First-principles data

GGA-PBE gives ordered Sn0.3Ge0.3Si0.4 (No. 44) (+1.5% (001) biaxial strain, out-of-plane dimension fixed) an electronic DOS in a window of about ±0.2 eV centered on the Fermi energy of 0.085 states/eV per atom, a ΔE vs. the undeformed cell of 4.497 meV/atom and a mean in-plane stress σ_∥ (positive = tensile) of 1.898 GPa. r²SCAN predicts that RuIr2NbO8 (No. 35) (uniaxial strain ε = +1.6% along [001]) has a net spin moment of 0.09 μ_B/atom. r²SCAN gives HfOsSi (No. 189) a length of lattice vector a of 6.601 Å, a length of lattice vector c of 3.717 Å, a density ρ of 14.09 g/cm³, an average distance from each atom to its closest neighbor of 2.568 Å, a smallest first-neighbour distance of silicon of 2.471 Å and a first-shell Si bond distance (max.) of 2.748 Å. GGA-PBE predicts that BaSrSnTiO6 (Pmm2) has a formation energy per atom of -2.63 eV/atom. vdW-DF predicts that ReO2 (rhenium dioxide) (No. 136) has an electronic DOS in a window of about ±0.2 eV centered on the Fermi energy of 0.659 states/eV per atom. Experiment gives unstrained La (Fm-3m) a volume of 37.30 Å³/atom (diffraction). r²SCAN gives hcp lanthanum (biaxially strained by -1.6% in the (0001) plane) a volume of 37.1 Å3/atom. MACE-MPA-0 (machine-learned potential) gives VWSe4 (No. 65) a volume of 21.7 Å3/atom. GGA-PBEsol predicts that In2GaAlO6 (No. 8) has a length of lattice vector a of 12.27 Å, a length of lattice vector b of 3.200 Å, a length of lattice vector c of 5.952 Å, a density ρ of 6.042 g/cm³, an average distance from each atom to its closest neighbor of 1.916 Å and a conventional-cell β of 96.65 deg. PBE+D3(BJ) predicts that NbSbCl (No. 160) has a volume of 22.3 Å3/atom. When NiPS3 (C2/m) is measured, the optical gap is 1.8 eV (roughly, the onset of absorption above weak d–d peaks, between 10 and 400 K, by spectroscopic ellipsometry, on a single crystal). vdW-DF-cx predicts that NiPS3 (nickel phosphorus trisulfide) (No. 12) (uniaxial strain ε = +3% along [100]) (remark: not the ground state) has a calculated bandgap of 0.00 eV. r²SCAN gives ordered GeS0.25Se0.75 (No. 123) a formation energy per atom of -0.13 eV/atom. When unstrained Sc3BSn (Pm-3m) is measured, a = 4.571 Å (diffraction). GGA-PBEsol gives Sc3BSn (No. 221) (uniaxial strain ε = +1% along [111]) a length of lattice vector a of 4.609 Å, a density ρ of 4.485 g/cm³, an average distance from each atom to its closest neighbor of 2.493 Å, a smallest first-neighbour distance of boron of 2.304 Å, a first-shell B bond distance (max.) of 2.304 Å and a mean ε_trans of -0.220 %. DFT-LDA gives B2S3 (boron sulfide) (No. 167) a hole effective mass (harmonic mean over directions) of 0.503 mₑ. r²SCANh gives perovskite thallium manganese fluoride (uniaxial strain ε = +1.5% along [001]) a net spin moment of 0.00 μ_B/atom. GGA-PBEsol predicts that IrPtNi6Si8 (No. 6) has a volume of 12.5 Å3/atom. PET-OMAD-S (machine-learned potential) gives Ta5C6 (No. 193) a lowest optical-branch frequency at the BZ center (negative for an imaginary mode) of 96.18 cm^-1. GW (G0W0@PBE) gives zinc-blende tin carbide a calculated min. direct gap of 1.331 eV. HSE predicts that a free-standing 2D crystal of SnTiSSe3 (remark: doubtful: this k-mesh is coarse for a metal) has a WF of 6.15 eV. vdW-DF predicts that MgI2 (magnesium iodide) (No. 166) (-2.4% (0001) biaxial strain, out-of-plane dimension fixed) has a lowest optical-branch frequency at the BZ center (negative for an imaginary mode) of 62.65 cm^-1. GLLB-SC gives K2AgAlCl6 (No. 225) (biaxially strained by -0.8% in the (001) plane) a calculated min. direct gap of 4.326 eV. GGA-PBE predicts that InGaAsSb (No. 25) has a lowest optical-branch frequency at the BZ center (negative for an imaginary mode) of 49.50 cm^-1. PET-MAD-S 1.6 (machine-learned potential) predicts that ordered W0.5Mo0.5O3 (No. 123) has a bulk modulus K of 219 GPa. As measured, LuPO4 (I41/amd) has a band gap of 8.27 eV (approximate). HSE06@PBE gives LuPO4 (lutetium phosphate) (No. 14) a calculated bandgap of 7.71 eV. WC gives Ba2RuSnO6 (No. 12) (at the lattice parameters of Sr2RuSnO6) a net spin moment of 0.20 μ_B/atom. GGA-PBE predicts that Ni3Cu3Sn2 (Pmm2) (at 2 GPa) has a volume of 13.5 Å3/atom. SevenNet-l3i5 (machine-learned potential) predicts that cubic perovskite BaNbO3 (Pm-3m) has a v_L (polycrystal) of 6.473 km/s, a polycrystalline shear wave velocity of 3.465 km/s and a Debye temperature from elastic constants of 474.2 K. GGA-PBEsol predicts that Mg5S2Se2Te (No. 44) has a formation energy per atom of -1.20 eV/atom. PBE+U gives Li5Ni2Fe5O12 (C2) a net spin moment of 0.38 μ_B/atom. GGA-PBE gives CoTi (Pm-3m) (on the lattice of CoGa) an electronic DOS in a window of about ±0.2 eV centered on the Fermi energy of 1.049 states/eV per atom, an avg. Fermi velocity v_F of 3.462 10⁵ m/s, a spin polarisation near the Fermi level of 12.71 % and a maximum spin magnetic moment on a single atom of 0.670 μB. In the lab, Sb2S3 (Pnma) shows a volume of 24.41 Å³/atom (diffraction). PET-OMAD-S+D3(BJ) (machine-learned potential) gives Sb2S3 (antimony sulfide) (No. 166) a volume of 22.3 Å3/atom. PBE+U predicts that RbV4O8 (Cm) has a net spin moment of 0.39 μ_B/atom. PET-MAD-S 1.6 (machine-learned potential) gives TaNb2C3 (No. 71) a lowest optical-branch frequency at the BZ center (negative for an imaginary mode) of 57.10 cm^-1.